Calculated properties

1. Al9Ir3Ca2 (Cmcm, orthorhombic): r²SCAN heat of formation -0.81 eV atom⁻¹
2. Sc6CN2 (C2/m, monoclinic): r²SCAN heat of formation -1.15 eV atom⁻¹
3. Sr2Hf7O16 (R-3): r²SCAN+rVV10 heat of formation -3.80 eV atom⁻¹
4. Ba4AsSBr2 (P2/m): r²SCAN+rVV10 heat of formation -2.05 eV atom⁻¹
5. La2Zn5Pb (Cmcm): r²SCAN heat of formation -0.48 eV atom⁻¹
6. La4Pt3Ag (Pmm2): r²SCAN heat of formation -1.02 eV atom⁻¹
7. Nb5NaSe8 (C2/m, monoclinic): r²SCAN heat of formation -1.02 eV atom⁻¹
8. VTe2 (C2/m, monoclinic): r²SCAN+rVV10 heat of formation -0.45 eV atom⁻¹
9. Au3La3Sb4 (I-43d, cubic): r²SCAN heat of formation -1.09 eV atom⁻¹
10. MoHf4N4 (I4/m, tetragonal): r²SCAN heat of formation -1.57 eV atom⁻¹
11. Zn17Y2 (R-3m, rhombohedral): GGA-PBEsol heat of formation -0.27 eV atom⁻¹ [experimental value: formation enthalpy = -533 kJ/mol (298 K, Zn vapour pressure)]
12. Co3Fe2Si (P-3m1, trigonal): r²SCAN heat of formation -0.34 eV atom⁻¹
13. AlAsO3 (R-3, rhombohedral): r²SCAN+rVV10 heat of formation -2.34 eV atom⁻¹
14. BiYO3 (R3c, rhombohedral): r²SCAN heat of formation -2.53 eV atom⁻¹
15. Ni5SrAs3 (Cmcm, orthorhombic): r²SCAN heat of formation -0.55 eV atom⁻¹
16. CuYSb2 (P4/nmm, tetragonal): r²SCAN heat of formation -0.70 eV atom⁻¹
17. GaCo5Mn4 (R-3m, rhombohedral): r²SCAN heat of formation -0.16 eV atom⁻¹
18. SnZnMgO4 (P4122, tetragonal): r²SCAN heat of formation -2.14 eV atom⁻¹
19. Hf4C3N (R-3m, rhombohedral): r²SCAN heat of formation -1.34 eV atom⁻¹
20. Mg2CaN2 (P-3m1, trigonal): r²SCAN+rVV10 heat of formation -1.03 eV atom⁻¹
21. Ca3Al2O6 (R3): r²SCAN heat of formation -3.25 eV atom⁻¹ [experimental value: Ca3Al2O6 (Pa-3): formation enthalpy = -3587.8 kJ/mol (298.15 K)]
22. TaSr2Na3O6 (C2/m, monoclinic): PBE0 heat of formation -2.50 eV atom⁻¹
23. La2Y3Ge4 (P21/c): r²SCAN+rVV10 heat of formation -1.03 eV atom⁻¹
24. ZrNF (P21/c, monoclinic): r²SCAN+rVV10 heat of formation -2.89 eV atom⁻¹